| compound | space group | case | theory | remark | formation energy [eV per atom] | observed |
|---|---|---|---|---|---|---|
| orthorhombic BiVSe$_4$ | No. 65 | - | PW91 | doubtful: it includes the strain energy of another functional's geometry | -0.22 | - |
| rhombohedral SrCu$_4$CTe | No. 160 | - | PET-MAD-S 1.6 (machine-learned potential) | - | 0.11 | - |
| cubic Cu$_3$AgI$_4$ | No. 215 | - | PBE+D3(BJ) | doubtful: it includes the strain energy of another functional's geometry | -0.30 | - |
| YCu3S3 | R-3 | - | SevenNet-0 (machine-learned potential) | - | -0.85 | - |
| β-Ta$_2$N | - | - | DFT-PBEsol | - | -1.07 | formation enthalpy = -270.7 kJ/mol, or -0.9352 eV/atom (298.15 K, combustion bomb calorimetry) |
| hexagonal Hf$_4$AlGeC$_2$ | No. 187 | - | PET-OMat-S (machine-learned potential) | - | -0.79 | - |
| tetragonal Co$_2$NCl | No. 115 | - | PET-OMat-S (machine-learned potential) | - | 0.01 | - |
| ScLuO3 | R-3c | - | SevenNet-l3i5+D3(BJ) (machine-learned potential) | - | -3.47 | - |
| TaVN2 | P-6 | - | MACE-MPA-0 (machine-learned potential) | - | -0.86 | - |
| orthorhombic ordered PtGe$_{0.5}$Si$_{0.5}$ | No. 26 | - | PW91 | doubtful: it includes the strain energy of another functional's geometry | -0.49 | - |
| orthorhombic Zr$_3$GeO$_8$ | No. 38 | - | DFT-PBE | - | -2.84 | - |
| hexagonal NbMoCu$_6$ | No. 187 | - | DFT-PBEsol | - | 0.25 | - |
| orthorhombic Ca$_2$FeNbO$_6$ | No. 25 | - | DFT-PBE | - | -2.49 | - |
| hexagonal HgInO$_2$ | No. 194 | - | DFT-PBEsol | - | -1.02 | - |
| tetragonal Li$_4$AsH | No. 88 | - | DFT-PBE | - | -0.54 | - |
| trigonal Pt$_3$Se$_4$Te$_2$ | No. 164 | P$\bar{3}$m1-type order, 33% pairs of dissimilar atoms | PBE+D3(BJ) | - | -0.37 | - |